ordered Zr0.5Hf0.5O2 (I-4m2, no. 119), Bi(Hf), 1 of 5 replaced | vdW-DF-cx | total spin magnetic moment of the cell 1 μ_B | maximum spin magnetic moment on a single atom 0.164 μ_B
rhombohedral NbLiO3 (R3c, no. 161) | LDA | mean high-frequency relative permittivity 5.466 | directionally averaged long-wavelength refractive index 2.338 | signed birefringence (nε − nω) -0.035 [experimental value: electronic permittivity = 4.5 (single crystal, at 1060 nm, square of refractive index at 1.06 um), refractive index = 2.2 (at 1550 nm), size of the birefringence = 0.0919 (single crystal, at 600 nm)]
BiInBr6, neutral Bi vacancy in a sheet, under +2.4% of biaxial strain in its plane, 32-atom cell | HSE06 (remark: doubtful) | calculated widest DOS gap near the Fermi level EF 2.176 eV
AlInNSb (P3m1, no. 156) | GGA-PBEsol | density of states within about 0.4 eV of the Fermi energy 0.230 states/eV per atom
β-Sn, (1 1 0) face, film thickness 8.2 Å | RPBE (remark: doubtful: the k-mesh, or the interpolation on it, may be too coarse) | density of states within about 0.2 eV of the Fermi energy 0.716 states/eV per atom
BaSn5 (P6/mmm) | r²SCAN | a-axis length 5.396 angstrom | lattice constant c 7.228 angstrom [experimental value: a = 5.368, c = 7.097 Å (hexagonal, AlB2-derived variant, 300 K, powder x-ray diffraction with Si internal standard)]
GaAlNP (P3m1), (11-20) surface, 10.6 Å film | GGA-PBE | CBM depth below vacuum 4.64 eV
monoclinic CrSrO4, (0 0 1) face, film thickness 3.4 Å | GGA-PBEsol (remark: doubtful) | ionization potential 7.05 eV